First-principles data

Q: What does DFT (PBEsol) give for CdTe (cadmium telluride) (+2.4% equibiaxial strain in (001))?
A: The ρ is 5.747 g cm⁻³, the average nearest-neighbor distance ⟨dNN⟩ is 2.826 angstrom, the shortest Te–neighbor distance in the first coordination shell is 2.826 angstrom, the longest Te–neighbour distance in the first coordination sphere is 2.826 angstrom and the ε⊥ (normal to the (001) plane) is -3.325 %.
In experiments on unstrained CdTe (F-43m), the density is 6 g/cm³ (300 K).

Q: What does PET-OMAD-S (machine-learned potential) give for B2 ScRu in No. 221?
A: The volume is 15.8 Å³/atom.
When it is measured, the volume is 16.43 Å³/atom (diffraction).

Q: What does DFT (PBEsol) give for tetragonal titanium hydride?
A: The lattice constant a is 3.176 angstrom, the c is 4.139 angstrom, the ρ is 3.967 g cm⁻³ and the average nearest-neighbor distance ⟨dNN⟩ is 1.895 angstrom.
In the lab, it shows a = 3.2, c = 4.27 Å (80 K) and a density of 3.9 g/cm³ (tetragonal).

Q: What does PET-OMAD-S+D3(BJ) (machine-learned potential) give for NaZnAs in No. 129?
A: The orientation-averaged phonon thermal conductivity at room temperature is 3.548 W m-1 K-1, the 300 K lattice thermal conductivity (LTC) transverse to the c axis is 4.056 W m-1 K-1, the c-axis lattice thermal conductivity at room temperature is 2.533 W m-1 K-1 and the average lattice thermal conductivity of the isotopically pure crystal at room temperature is 3.575 W m-1 K-1.

Task: estimate the DFT (PBEsol) result for cubic BAs in F-43m.
Answer: orientation-averaged phonon thermal conductivity at room temperature 1228 W m-1 K-1 and average lattice thermal conductivity of the isotopically pure crystal at room temperature 1412 W m-1 K-1
Measurements on it find a thermal conductivity of 1300 W/(m K) (cubic).

Q: What does DFT (PBEsol) give for WSiAs in No. 129 (remark: without LO-TO splitting)?
A: The highest phonon wavenumber at q = 0 (without LO–TO splitting) is 454 cm-1.

Task: estimate the DFT (PBEsol) result for pretulite (scandium phosphate) (remark: without LO-TO splitting).
Answer: highest phonon wavenumber at q = 0 (without LO–TO splitting) 1055 cm-1

Task: estimate the DFT (PBEsol) result for NiPt3Al4 in No. 229.
Answer: volume 13.8 Å³/atom

Q: What does DFT (PBEsol) give for VZr2N3 in No. 139 (remark: not the ground state)?
A: The heat of formation is -1.58 eV per atom.

Task: estimate the DFT (PBEsol) result for ordered MgTe0.25Se0.75 in No. 8.
Answer: heat of formation -1.10 eV per atom

Q: What does DFT (PBEsol) give for zinc-blende AlP in F-43m (at 8 GPa)?
A: The B0 is 118 GPa.
Experimentally, AlP (F-43m) at ambient pressure has a bulk modulus of 95 GPa.

Q: What does optB88-vdW give for RbIn in No. 227 (remark: doubtful)?
A: The average DOS within approximately ±0.2 eV of the Fermi level is 0.232 states/eV per atom.

Q: What does DFT (PBEsol) give for ordered AlAs0.25P0.75 in No. 215 (remark: doubtful)?
A: The static dielectric constant ε0 is 10.8.

Task: estimate the DFT (r2SCAN) result for Ti in P6/mmm (-1% uniaxial strain along [1-100]).
Answer: volume 16.9 Å³/atom
In experiments on unstrained Ti (P63/mmc), the volume is 17.64 Å³/atom (diffraction).

Task: estimate the PBEsol+D3(BJ) result for B2AsSb in No. 115 (at p = 4 GPa).
Answer: volume 14.8 Å³/atom

Task: estimate the PBEsol on HSE06 bands + SOC result for AlBP2 in No. 160 (-0.5% equibiaxial strain in (11-20)).
Answer: 300 K electron mobility, perpendicular to the plane of strain 461.4 cm²/Vs

Task: estimate the DFT (PBEsol) result for AgNCO in No. 160 (constrained to the NaNCO lattice).
Answer: electron effective mass 0.68 m_0

Q: What does DFT (PBEsol) give for Ruddlesden-Popper barium orthostannate (uniaxial strain ε = +1.6% along [001])?
A: The volume is 16.3 Å³/atom.
Experimentally, unstrained Ba2SnO4 (I4/mmm) has a volume of 16.17 Å³/atom (diffraction).

Task: estimate the DFT (PBE) result for ScInN2 in P-4m2 (+2.4% uniaxial strain along [001], other dimensions held).
Answer: strain energy Es 4.331 meV/atom and uniaxial stress σ (positive in tension) 3.754 GPa

Q: What does DFT (PBEsol) give for TaB in Cmcm?
A: The average DOS within approximately ±0.2 eV of the Fermi level is 0.207 states/eV per atom, the avg. Fermi velocity vF is 6.563 10⁵ m/s, the orientationally averaged unscreened plasma frequency is 5.130 eV and the orientationally averaged ρλ figure of merit is 14.00 10⁻¹⁶ Ω m².

Task: estimate the PW91 result for CsHgBr3 in No. 221.
Answer: volume 36.8 Å³/atom
Experimentally, it has a volume of 38.42 Å³/atom (diffraction).

Task: estimate the DFT (r2SCAN) result for wurtzite BP in P63mc (remark: doubtful: it includes the strain energy of another functional's geometry).
Answer: total energy per atom referenced to the zinc-blende (B3) structure 13.69 meV/atom

Task: estimate the PET-OMat-S (machine-learned potential) result for rock-salt SrS in Fm-3m (at 2 GPa).
Answer: volume 26.8 Å³/atom
In the lab, SrS (Fm-3m) at ambient pressure shows a volume of 27.14 Å³/atom (diffraction).

Task: estimate the PET-MAD-S 1.6 (machine-learned potential) result for ordered Zr0.5Ti0.5N in No. 166.
Answer: volume 10.8 Å³/atom